DFT results

GeICl [Pmmn]
functional: rev-vdW-DF2
mean atomic volume: 31.1 Å³ per atom

Cs3F6In [Fm-3m]
functional: DFT-r2SCAN
mean atomic volume: 23.0 Å³ per atom

VO(PO4) [P4/n]
functional: r2SCAN+rVV10
mean atomic volume: 11.3 Å³ per atom
experiment: VO(PO4) (Pnma): volume 11.87 Å³/atom (diffraction)

CaGe2Sr4Tl [I4/mcm]
functional: DFT-r2SCAN
mean atomic volume: 34.0 Å³ per atom

ScTaO3F2 [Pc]
functional: DFT-r2SCAN
mean atomic volume: 13.0 Å³ per atom

hexagonal AsRuZr
functional: r2SCAN+rVV10
mean atomic volume: 16.3 Å³ per atom

IrO4Rb3 [I4/mmm]
functional: DFT-r2SCAN
mean atomic volume: 20.0 Å³ per atom

BaC8Na [Pmmm]
functional: r2SCAN+rVV10
mean atomic volume: 11.4 Å³ per atom

AsB5Ca [P4mm]
functional: DFT-r2SCAN
mean atomic volume: 13.2 Å³ per atom

Al2BaTe4 [P4/nbm]
functional: r2SCAN+rVV10
mean atomic volume: 35.2 Å³ per atom
experiment: volume 34.77 Å³/atom (diffraction)

ClF5H4 [P21]
functional: r2SCAN+D4
mean atomic volume: 10.9 Å³ per atom

NNdO2Ti [P21/c], spin-paired calculation
functional: DFT-r2SCAN
mean atomic volume: 12.0 Å³ per atom